Computed values

| Compound | Symmetry | Case | Functional | Theoretical band gap [eV] | expt. |
|---|---|---|---|---|---|
| orthorhombic Sr3AsSb | Pmmn, #59 | - | HSE | 1.43 | - |
| tetragonal Mg4SiGeO8 | I-4, #82 | - | HSE | 5.61 | - |
| Tl4CuAg3S4 | I-42m | - | HSE | 1.07 | - |
| GeSi2 | P3m1 | +1.2% uniaxial strain along [0001] | HSEsol | 1.00 | - |
| monoclinic ordered AlSb0.25P0.75 | P2_1, #4 | - | HSE | 1.14 | - |
| inverse perovskite PbSr3O | - | +2% biaxial strain in (110), no Poisson relaxation | HSE | 0.20 | - |
| hexagonal MoWZn2N4 | P-6m2, #187 | - | HSE | 0.93 | - |
| orthorhombic SiSSe | Cmmm, #65 | - | DD-RSH-CAM | 3.67 | - |
| tetragonal PdV2 | P4/nmm, #129 | at 2 gigapascals | HSE | 0.00 | - |
| low-pressure Mg3BN3 | - | - | r2SCANh | 2.51 | - |
| orthorhombic GeS2 | Pna2_1, #33 | - | DFT-LDA | 2.08 | GeS2 (amorphous): optical gap 3.07 eV |
| cubic perovskite TaKO3 | - | +1.8% shear deformation between [001] and [110] | TASK | 3.13 | unstrained TaKO3 (Pm-3m): band gap 3.4 eV |
| trigonal Mo2WTaS8 | P3m1, #156 | - | HSE06+D3(BJ) | 0.00 | - |
| tetragonal Cs2SF4Cl2 | I4/m, #87 | using the Cs2SeF4Cl2 cell parameters | Hartree-Fock+SOC | 8.88 | - |
| cubic GaPd | Pm-3m, #221 | - | HSE | 0.00 | - |
| orthorhombic TaPb2ScO6 | Amm2, #38 | - | AM05 | 2.67 | - |
| CsMg4PAs2 | P4/mmm | - | r2SCAN+D3(BJ) | 1.65 | - |
| rhombohedral SnHgNa2Cl6 | R3, #146 | - | HSE | 2.58 | - |
| tetragonal Al2AgZr | P4/mmm, #123 | using the ZrCuAl2 cell parameters | r²SCAN | 0.00 | - |
| monoclinic PbGe3Se2Te2 | Cm, #8 | - | r²SCAN | 0.74 | - |
| BaSr4N2Te2 | C2/m | - | HSE | 1.54 | - |
| cubic GaZnCoAg | F-43m, #216 | - | PBEsol+SOC | 0.00 | - |
| rhombohedral ordered Ta1.5Nb1.5Ir | R32, #155 | - | r²SCAN | 0.00 | - |
| tetragonal Ga2AgGe | P4/mmm, #123 | - | MS-B86bl | 0.00 | - |
| Au4ZnGe2 | P4/mmm | - | HSE03+SOC | 0.00 | - |
| rhombohedral K2FCl | R-3m, #166 | - | M06-2X | 8.16 | - |
| La2ScIn3Te6 | Cm | - | HSE | 0.67 | - |
| Ga2TeSe | P-6m2 | +2.4% uniaxial strain along [11-20] | HSE06+D3 | 0.77 | GaTe0.5Se0.5 (alloy, monoclinic, C2/m): band gap 1.8 eV (nanostructure, photoluminescence) |
| orthorhombic SnGaYZn | Pmmm, #47 | - | r²SCAN | 0.00 | - |
| orthorhombic SiH3Br | Cmc2_1, #36 | at 4 gigapascals | HSE06+D3 | 5.46 | - |
| Na2AsH | I4mm | - | DFT-LDA | 0.89 | - |
| tetragonal ZnPt3 | I4/mmm, #139 | - | WC | 0.00 | - |